## Cs2SnCl2I2 (I4/mmm), neutral Cl vacancy, 35-atom cell
PBEsol results
remark: doubtful
calculated largest spacing between adjacent energy levels near the Fermi level: 1.085 eV
lab value: undoped Cs2SnCl2I2 (I4/mmm): optical gap = 2.62 eV (powder, diffuse reflectance)

## CuPS3 (P4_2/mnm)
HSE06 results
calculated largest spacing between adjacent energy levels near the Fermi level: 2.345 eV
calculated energy separation between the highest filled and lowest empty states: 2.345 eV
lab value: band gap = 2.2 eV (298 K, UV-vis diffuse reflectance)

## GeSi13 (R3), Sn substituting for Si (Sn_Si) (site 2 of 5), 1 in every 39 substituted
LDA results
calculated largest spacing between adjacent energy levels near the Fermi level: 0.554 eV
calculated energy separation between the highest filled and lowest empty states: 0.554 eV

## Mn2HfWO8 (Cmmm)
HSE06 results
remark: not the ground state
calculated largest spacing between adjacent energy levels near the Fermi level: 2.133 eV
calculated energy separation between the highest filled and lowest empty states: 2.133 eV
highest spin magnetic moment among all atomic sites: 3.508 μ_B

## KBO2 (R-3c)
mBEEF results
calculated largest spacing between adjacent energy levels near the Fermi level: 4.879 eV
calculated energy separation between the highest filled and lowest empty states: 4.879 eV

## ordered Sr0.8Ca0.2Te (I4/mmm), neutral Te self-interstitial (Te_i), supercell of 30 atoms
r2SCAN+D3(BJ)-ATM results
calculated largest spacing between adjacent energy levels near the Fermi level: 1.588 eV
calculated energy separation between the highest filled and lowest empty states: 1.588 eV

## CsNa2Bi (Pmmn), Ge substituting for Bi (Ge_Bi), 25% Ge-doped
mTASK results
calculated largest spacing between adjacent energy levels near the Fermi level: 1.921 eV
calculated energy separation between the highest filled and lowest empty states: 0.000 eV

## In3Ga3S2Te4 (Cm), P substituting for S (P_S) (site 1 of 2), 1 in every 6 substituted
LDA results
calculated largest spacing between adjacent energy levels near the Fermi level: 0.572 eV
calculated energy separation between the highest filled and lowest empty states: 0.000 eV

## wurtzite-stannite Cu2ZnSiS4, Te substituting for S (Te_S) (site 1 of 3), 1 in every 16 substituted
r2SCAN results
calculated largest spacing between adjacent energy levels near the Fermi level: 1.502 eV
calculated energy separation between the highest filled and lowest empty states: 1.502 eV
lab value: undoped Cu2ZnSiS4 (orthorhombic wurtz-stannite, Pmn21): optical gap = 3.25 eV (optical band edge)

## La3NTe3 (C2/m)
BEEF-vdW results
calculated largest spacing between adjacent energy levels near the Fermi level: 1.267 eV
calculated energy separation between the highest filled and lowest empty states: 1.267 eV

## ordered CaTe0.75Se0.25 (Pm-3m), neutral vacant Te site (Va_Te), supercell of 32 atoms
HSE06 results
calculated largest spacing between adjacent energy levels near the Fermi level: 1.632 eV
calculated energy separation between the highest filled and lowest empty states: 0.857 eV

## Ga6NPAs4 (Cm), neutral vacant As site (Va_As) (site 2 of 4), supercell of 36 atoms
HSE06 results
calculated largest spacing between adjacent energy levels near the Fermi level: 0.586 eV
calculated energy separation between the highest filled and lowest empty states: 0.000 eV

## Ba3Hf2O7 (I4/mmm), Lu substituting for Hf (Lu_Hf), 1 in every 4 substituted
SCAN results
calculated largest spacing between adjacent energy levels near the Fermi level: 3.931 eV
calculated energy separation between the highest filled and lowest empty states: 0.000 eV

## KSn2I5 (Fmmm), Al substituting for Sn (Al_Sn), 1 in every 8 substituted
LAK results
calculated largest spacing between adjacent energy levels near the Fermi level: 1.265 eV
calculated energy separation between the highest filled and lowest empty states: 1.265 eV

## Sb4O5Br2 (P2_1/c), Pb substituting for Sb (Pb_Sb) (4-fold site), 6.25% Pb-doped
TASK results
calculated largest spacing between adjacent energy levels near the Fermi level: 3.521 eV
calculated energy separation between the highest filled and lowest empty states: 0.000 eV
lab value: undoped Sb4O5Br2 (P21/c): band gap = 3.4 eV (powder, UV-vis absorption edge)

## ilmenite-type ZnSnO3 (R-3), Ru substituting for Zn (Ru_Zn), 1 in every 8 substituted
HSE06 results
calculated largest spacing between adjacent energy levels near the Fermi level: 2.776 eV
calculated energy separation between the highest filled and lowest empty states: 0.583 eV
total spin magnetic moment of the cell: 0.000 μ_B
highest spin magnetic moment among all atomic sites: 0.000 μ_B
lab value: undoped ZnSnO3 (R-3): optical gap = 3.7 eV (at an unstated temperature, by optical absorption)

## LaAuOS (Cmme), neutral Ar in an interstitial position (Ar_i), supercell of 32 atoms
TASK results
calculated largest spacing between adjacent energy levels near the Fermi level: 1.933 eV
calculated energy separation between the highest filled and lowest empty states: 1.933 eV

## GaAl5As5Sb (P3m1)
M06-SX results
calculated largest spacing between adjacent energy levels near the Fermi level: 1.095 eV
calculated energy separation between the highest filled and lowest empty states: 1.095 eV

## LiAc2FeO6 (Fm-3m), neutral vacant O site (Va_O), supercell of 40 atoms
HSE06 results
remark: not the ground state
calculated largest spacing between adjacent energy levels near the Fermi level: 0.892 eV
calculated energy separation between the highest filled and lowest empty states: 0.000 eV
total spin magnetic moment of the cell: 12 μ_B
highest spin magnetic moment among all atomic sites: 3.276 μ_B

## K2TiWN4 (I-4), neutral Ti vacancy, 40-atom cell
DD-r2SCANH results
calculated largest spacing between adjacent energy levels near the Fermi level: 1.516 eV
calculated energy separation between the highest filled and lowest empty states: 1.492 eV
total spin magnetic moment of the cell: 4 μ_B
highest spin magnetic moment among all atomic sites: 0.510 μ_B

## Mg3Zn3S4Se2 (P3m1), P substituting for S (P_S) (site 3 of 4), 6.25% P-doped
HSE12 results
remark: doubtful: the run may have ended in a false, metastable or unconverged electronic or spin state
calculated largest spacing between adjacent energy levels near the Fermi level: 3.227 eV
total spin magnetic moment of the cell: 0.000 μ_B
highest spin magnetic moment among all atomic sites: 0.000 μ_B

## Hg2AsCl2 (C2/m), neutral vacant Cl site (Va_Cl) (site 2 of 3), supercell of 40 atoms
HSE06 results
remark: doubtful: a label or description may not fit the structure that was computed
calculated largest spacing between adjacent energy levels near the Fermi level: 2.020 eV

## AlN (Fm-3m), As substituting for N (As_N), 1 in every 27 substituted
B1WC results
calculated largest spacing between adjacent energy levels near the Fermi level: 4.403 eV
calculated energy separation between the highest filled and lowest empty states: 4.403 eV
lab value: undoped AlN (2H, P63mc): band gap = 6.2 eV (300 K)

## Cs2VBr6 (Fm-3m), In substituting for vanadium (In_V), 1 in every 4 substituted
WC results
calculated largest spacing between adjacent energy levels near the Fermi level: 0.450 eV
calculated energy separation between the highest filled and lowest empty states: 0.000 eV